Computed values

formula	space group	method	calculated Eg (direct) [eV]	experiment
Ge1 Se1	Ama2	HSE06	1.57	Ge1 Se1 (orthorhombic layered, Pnma): smallest direct gap = 1.21 eV (300 K, photoreflectance)
Bi4 Se5 Te1	P2/m	HSE06	0.95	-